compound	symmetry	system	method	computed energy gap [eV]	experiment
L12 MgAg$_3$	-	ε$_{biax}$ = -2.4% in the (001) plane	GGA-PBEsol	0.0	-
half-Heusler LiMgN	-	-	HSE06 hybrid DFT	3.5	LiMgN (alloy, Fm-3m): band gap = 3.3 eV
NaYS$_2$	R$\bar{3}$m	-	GW (G₀W₀@PBE)	3.7	NaYS2 (R-3m): band gap = 4.01 eV (doped, band edge in photoluminescence excitation)
AlB2-type TaB2	P6/mmm	at 2 GPa	GGA-PBEsol	0.0	TaB2 (P6/mmm) at ambient pressure: band gap = 0 eV (metallic, no gap)
zinc-blende BAs	-	ε$_{biax}$ = +3% in the (001) plane	HSE06+D3(BJ)	1.2	unstrained BAs (cubic (zinc blende), F-43m): band gap = 1.82 eV (single crystal, 300 K, UV-visible absorption)
GaCu$_2$	I4/mmm	-	PW91	0.0	-
LaPd2Ge2	I4/mmm	-	DFT-LDA	0.0	band gap = 0 eV (a metal, no gap)
MgO	-	under uniaxial strain of +1.6% in the [001] direction, other dimensions fixed	GGA-PBE	4.6	unstrained MgO (rocksalt, Fm-3m): band gap = 7.5 eV (approximate value)
CrB-type CaSi	-	under biaxial strain of +1.6% in the (001) plane, other dimensions fixed	GGA-PBEsol	0.0	-
zinc-blende ZnS	-	under biaxial strain of +2.4% in the (001) plane, other dimensions fixed	GGA-PBE	2.0	unstrained ZnS (sphalerite, F-43m): band gap = 3.6 eV
T2-MgAl$_2$C$_2$	P$\bar{3}$m1	under 8 GPa pressure	PW91	1.8	-
NaBr	Fm$\bar{3}$m	at the lattice parameters of NaCl	GW (G₀W₀@PBE)	7.4	unstrained NaBr (NaCl structure, Fm-3m): band gap = 7.5 eV
cesium silver indium chloride double perovskite	-	-	HSE06@PBE	2.3	-
Janus SnSSe	-	-	PBEsol+D3(BJ)	0.5	SnSSe (alloy, P-3m1): band gap = 1.59 eV (nanostructure, diffuse reflectance)
blue gold (AuIn$_2$)	-	under 8 GPa pressure	GGA-PBE	0.0	AuIn2 (Fm-3m) at ambient pressure: band gap = 0 eV (a metal, no gap)
Y$_3$Cu$_2$Au	P$\bar{3}$m1	-	GGA-PBEsol	0.0	-
tetragonal HfH$_2$	-	under biaxial strain of +1.6% in the (001) plane, other dimensions fixed	r2SCAN meta-GGA	0.0	-
BeTe	F-43m	-	GGA-PBEsol	1.8	band gap = 2.8 eV
LiNi$_3$H$_4$	Pm$\bar{3}$m	-	GGA-PBE	0.0	-
ZrPtGe	F$\bar{4}$3m	under 3 GPa pressure	GGA-PBEsol	1.3	-
C	Fd$\bar{3}$m	ε$_{biax}$ = +0.8% in the (001) plane	GFN1-xTB (tight binding)	5.7	unstrained C (diamond II, Fd-3m): band gap = 5.47 eV
Li3As	P63/mmc	+1% uniaxial strain along [0001]	RPBE	0.7	-
LiYTe$_2$	R$\bar{3}$m	-	HSE06@PBE	1.5	-
GaP	-	under 8 GPa pressure	B3LYP	2.7	GaP (cubic, F-43m) at ambient pressure: band gap = 2.26 eV (300 K)
Na	Im$\bar{3}$m	under +6.75% shear between [110] and [001]	GGA-PBE	0.0	unstrained Na (bcc, Im-3m): band gap = 0 eV (a metal, no gap)
MgCdTe2	P3m1	-	WC	1.3	-
Zn2SeTe	P-4m2	-	PBE0	2.4	ZnSe0.5Te0.5 (alloy, F-43m): band gap = 2.3 eV
LiBaAs	P6$_3$/mmc	-	HSE06@PBE	1.5	-
AlSb	-	-	GGA-PBE	1.2	band gap = 1.6 eV (sphalerite, 298 K)
ScInN2	P4/mmm	-	GW (G₀W₀@PBE)	0.9	-
CdTe	-	-	PBE0@PBE	2.2	band gap = 1.5 eV (sphalerite, at Γ)
CsCl-type CsBr	Pm-3m	-	GGA-PBE	4.6	band gap = 7.3 eV